{"formula": "CoMnNi2", "sg": "Pmmm, no. 47", "case": "uniaxial strain ε = +0.75% along [010]", "xc": "DFT-PBE", "a-axis lattice constant [Å]": 2.548, "cell parameter along the b axis [Å]": 3.575, "lattice parameter c [Å]": 5.038, "volumetric mass density [g/cm3]": 8.366, "mean nearest-neighbour distance [Å]": 2.479, "distance from cobalt to the closest atom in its first coordination shell [Å]": 2.512}
{"formula": "delta-CuTi", "xc": "DFT-PBEsol", "a-axis lattice constant [Å]": 2.688, "lattice parameter c [Å]": 3.787, "volumetric mass density [g/cm3]": 6.763, "mean nearest-neighbour distance [Å]": 2.683, "distance from titanium to the closest atom in its first coordination shell [Å]": 2.683, "longest Ti bond length in the first coordination shell [Å]": 2.688, "expt.": "a = 3.14, c = 2.856 Å (δ, L1_0); CuTi (amorphous): density 6.25 g/cm³"}
{"formula": "MgZn5O6", "sg": "C222", "case": "-3% uniaxial strain along [001]", "xc": "DFT-PBEsol", "a-axis lattice constant [Å]": 4.618, "cell parameter along the b axis [Å]": 13.86, "lattice parameter c [Å]": 4.422, "volumetric mass density [g/cm3]": 5.248, "mean nearest-neighbour distance [Å]": 1.969, "distance from magnesium to the closest atom in its first coordination shell [Å]": 1.964}
{"formula": "MoTi2Si6", "sg": "P-3m1", "case": "at 5 GPa", "xc": "DFT-PBE", "a-axis lattice constant [Å]": 3.532, "lattice parameter c [Å]": 12.76, "volumetric mass density [g/cm3]": 4.338, "mean nearest-neighbour distance [Å]": 2.414, "average distance from the Ti site to its 8 nearest neighbors [Å]": 2.599}
{"formula": "CGe4Si4Sn", "sg": "Cm, no. 8", "case": "under biaxial strain of -0.8% in the (001) plane", "xc": "DFT-r2SCAN", "a-axis lattice constant [Å]": 12.70, "cell parameter along the b axis [Å]": 3.764, "lattice parameter c [Å]": 9.377, "volumetric mass density [g/cm3]": 4.523, "mean nearest-neighbour distance [Å]": 2.232, "distance from tin to the closest atom in its first coordination shell [Å]": 2.234}
{"formula": "CuLi2O2", "sg": "Immm, no. 71", "xc": "DFT-r2SCAN", "a-axis lattice constant [Å]": 2.859, "cell parameter along the b axis [Å]": 3.661, "lattice parameter c [Å]": 9.256, "volumetric mass density [g/cm3]": 3.752, "mean nearest-neighbour distance [Å]": 1.937, "expt.": "a = 2.841, b = 3.632, c = 9.324 Å (diffraction, on the paper's own axes), density 3.68 g/cm³ (single crystal, X-ray diffraction)"}
{"formula": "B3Co4", "sg": "C2/c, no. 15", "xc": "DFT-PBEsol", "a-axis lattice constant [Å]": 6.239, "cell parameter along the b axis [Å]": 4.847, "lattice parameter c [Å]": 7.569, "volumetric mass density [g/cm3]": 7.920, "mean nearest-neighbour distance [Å]": 1.946, "cell angle beta (conventional cell) [deg]": 100.7}
{"formula": "anatase O2Ti", "sg": "I41/amd, no. 141", "case": "under biaxial strain of +3% in the (001) plane", "xc": "DFT-PBEsol", "a-axis lattice constant [Å]": 3.886, "lattice parameter c [Å]": 9.189, "volumetric mass density [g/cm3]": 3.822, "mean nearest-neighbour distance [Å]": 1.954, "distance from oxygen to the closest atom in its first coordination shell [Å]": 1.954, "longest O bond length in the first coordination shell [Å]": 1.973, "expt.": "unstrained O2Ti (anatase, I41/amd): a = 3.776, c = 9.486 Å, density 3.9 g/cm³"}
{"formula": "ordered Hf0.5Zr0.5O2", "sg": "P-4m2, no. 115", "case": "uniaxial strain ε = -1.6% along [110]", "xc": "DFT-PBEsol", "a-axis lattice constant [Å]": 3.548, "lattice parameter c [Å]": 5.170, "volumetric mass density [g/cm3]": 8.516, "mean nearest-neighbour distance [Å]": 2.061, "distance from zirconium to the closest atom in its first coordination shell [Å]": 2.066, "longest Zr bond length in the first coordination shell [Å]": 2.066}
{"formula": "CrB-type SiSr", "xc": "DFT-PBE", "a-axis lattice constant [Å]": 4.811, "cell parameter along the b axis [Å]": 11.39, "lattice parameter c [Å]": 4.047, "volumetric mass density [g/cm3]": 3.466, "mean nearest-neighbour distance [Å]": 2.876, "distance from strontium to the closest atom in its first coordination shell [Å]": 3.259, "expt.": "a = 4.826, b = 11.337, c = 4.052 Å (on the paper's own axes), density 3.49 g/cm³ (X-ray)"}
{"formula": "Li2TiO3", "sg": "Immm", "xc": "DFT-PBEsol", "a-axis lattice constant [Å]": 2.907, "cell parameter along the b axis [Å]": 3.946, "lattice parameter c [Å]": 8.883, "volumetric mass density [g/cm3]": 3.577, "mean nearest-neighbour distance [Å]": 1.972, "distance from oxygen to the closest atom in its first coordination shell [Å]": 1.965, "expt.": "Li2TiO3 (C2/c): density 3.46 g/cm³"}
{"formula": "S4TaW", "sg": "Cm, no. 8", "case": "uniaxial strain ε = +1.2% along [100]", "xc": "PBE+D3(BJ)", "a-axis lattice constant [Å]": 12.19, "cell parameter along the b axis [Å]": 3.225, "lattice parameter c [Å]": 11.21, "volumetric mass density [g/cm3]": 7.531, "mean nearest-neighbour distance [Å]": 2.428, "distance from tungsten to the closest atom in its first coordination shell [Å]": 2.407}
{"formula": "In2Mg2O5", "sg": "P63/mmc, no. 194", "case": "under biaxial strain of -2% in the (11-20) plane", "xc": "DFT-r2SCAN", "a-axis lattice constant [Å]": 3.416, "lattice parameter c [Å]": 22.20, "volumetric mass density [g/cm3]": 5.197, "mean nearest-neighbour distance [Å]": 1.999, "distance from indium to the closest atom in its first coordination shell [Å]": 1.991, "longest In bond length in the first coordination shell [Å]": 2.256}
{"formula": "rock-salt BaSe", "sg": "Fm-3m", "xc": "DFT-PBEsol", "a-axis lattice constant [Å]": 6.579, "volumetric mass density [g/cm3]": 5.046, "mean nearest-neighbour distance [Å]": 3.289, "distance from selenium to the closest atom in its first coordination shell [Å]": 3.289, "longest Se bond length in the first coordination shell [Å]": 3.289, "expt.": "a = 6.6 Å, density 5.02 g/cm³ (cubic, 298 K)"}
{"formula": "Au3Co2In3", "sg": "P3m1, no. 156", "case": "uniaxial strain ε = -1.5% along [0001]", "xc": "rVV10", "a-axis lattice constant [Å]": 3.954, "lattice parameter c [Å]": 12.75, "volumetric mass density [g/cm3]": 10.13, "mean nearest-neighbour distance [Å]": 2.652, "distance from gold to the closest atom in its first coordination shell [Å]": 2.461, "longest Au bond length in the first coordination shell [Å]": 2.941}
{"formula": "CoPd", "sg": "P3m1, no. 156", "case": "uniaxial strain ε = -1.2% along [0001]", "xc": "DFT-PBE", "a-axis lattice constant [Å]": 2.700, "lattice parameter c [Å]": 12.65, "volumetric mass density [g/cm3]": 10.31, "mean nearest-neighbour distance [Å]": 2.545, "distance from cobalt to the closest atom in its first coordination shell [Å]": 2.415, "longest Co bond length in the first coordination shell [Å]": 2.700}
{"formula": "GeNiPt3Si3", "sg": "Pm, no. 6", "case": "under biaxial strain of +1.6% in the (001) plane", "xc": "DFT-PBE", "a-axis lattice constant [Å]": 5.633, "cell parameter along the b axis [Å]": 3.649, "lattice parameter c [Å]": 5.936, "volumetric mass density [g/cm3]": 10.90, "mean nearest-neighbour distance [Å]": 2.401, "distance from platinum to the closest atom in its first coordination shell [Å]": 2.368}
{"formula": "O14P4TiV", "sg": "P1, no. 1", "case": "under biaxial strain of -1% in the (001) plane", "xc": "DFT-PBE", "a-axis lattice constant [Å]": 4.841, "cell parameter along the b axis [Å]": 6.887, "lattice parameter c [Å]": 8.216, "volumetric mass density [g/cm3]": 2.803, "mean nearest-neighbour distance [Å]": 1.575, "distance from oxygen to the closest atom in its first coordination shell [Å]": 1.519}
{"formula": "MnCoSn4", "sg": "I422", "xc": "DFT-PBE", "remark": "doubtful", "a-axis lattice constant [Å]": 6.582, "lattice parameter c [Å]": 5.374, "volumetric mass density [g/cm3]": 8.398, "mean nearest-neighbour distance [Å]": 2.768, "distance from manganese to the closest atom in its first coordination shell [Å]": 2.687, "longest Mn bond length in the first coordination shell [Å]": 2.808}
{"formula": "S3SiZn", "sg": "R3c, no. 161", "xc": "DFT-PBE", "a-axis lattice constant [Å]": 6.078, "lattice parameter c [Å]": 16.25, "volumetric mass density [g/cm3]": 3.635, "mean nearest-neighbour distance [Å]": 2.297, "distance from silicon to the closest atom in its first coordination shell [Å]": 2.267, "longest Si bond length in the first coordination shell [Å]": 2.495}
{"formula": "BaF6Pb", "sg": "R-3m, no. 166", "xc": "DFT-PBEsol", "a-axis lattice constant [Å]": 7.610, "lattice parameter c [Å]": 7.576, "volumetric mass density [g/cm3]": 6.011, "mean nearest-neighbour distance [Å]": 2.173, "expt.": "a = 7.45, c = 7.53 Å (diffraction)"}
{"formula": "Mn2NiSSe2", "sg": "P3m1, no. 156", "xc": "DFT-PBEsol", "a-axis lattice constant [Å]": 3.577, "lattice parameter c [Å]": 8.639, "volumetric mass density [g/cm3]": 6.220, "mean nearest-neighbour distance [Å]": 2.423}
{"formula": "ordered Si0.5Ge0.5O2", "sg": "Cmmm, no. 65", "case": "under biaxial strain of -2.25% in the (001) plane", "xc": "DFT-PBEsol", "a-axis lattice constant [Å]": 5.926, "cell parameter along the b axis [Å]": 5.991, "lattice parameter c [Å]": 2.824, "volumetric mass density [g/cm3]": 5.455, "mean nearest-neighbour distance [Å]": 1.788, "distance from oxygen to the closest atom in its first coordination shell [Å]": 1.752}
{"formula": "β-Ti", "case": "at 5 GPa", "xc": "DFT-PBE", "a-axis lattice constant [Å]": 3.208, "volumetric mass density [g/cm3]": 4.815, "mean nearest-neighbour distance [Å]": 2.778, "distance from titanium to the closest atom in its first coordination shell [Å]": 2.778, "longest Ti bond length in the first coordination shell [Å]": 2.778, "relative change in volume ΔV/V_0 [%]": -4.252, "expt.": "Ti (β (bcc), Im-3m) at ambient pressure: a = 3.33 Å (high-temperature phase); Ti (β, Im-3m) at ambient pressure: density 4.32 g/cm³ (high-temperature phase, measurement temperature unclear)"}